DFT results

hybrid DFT (HSE06) predicts that a neutral Mg antisite on the Mo site in Mg3MoO6 (R3) (supercell of 70 atoms) has a calculated largest Eg near the Fermi energy of 2.207 eV, a calculated HOMO-LUMO gap of 0.000 eV, a total spin moment ms of the cell of 4 μB and a maximum atom-resolved spin moment of 0.579 μB.

In experiments on undoped Li3TaO4 (C2/c), the smallest direct gap is 4.85 eV (diffuse reflectance). DFT (PBEsol) gives Pt incorporated on the Li sublattice (site 3 of 3) in beta-Li3TaO4 (site fraction 1/12) (remark: doubtful) a calculated largest Eg near the Fermi energy of 0.713 eV.

Experimentally, undoped WO3 (P21/c) has a band gap of 2.8 eV (approximate). mTASK predicts that a neutral vacancy on the O sublattice (next to 1 W) in WO3 (P63/mcm) (supercell of 24 atoms) (remark: doubtful: the moment doesn't fit the electron count, so bands are partly filled on this k-mesh) has a calculated largest Eg near the Fermi energy of 1.879 eV and a calculated HOMO-LUMO gap of 0.000 eV.

HISS predicts that InGa7Te2Se6 (P1) has a calculated largest Eg near the Fermi energy of 1.319 eV and a calculated HOMO-LUMO gap of 1.319 eV.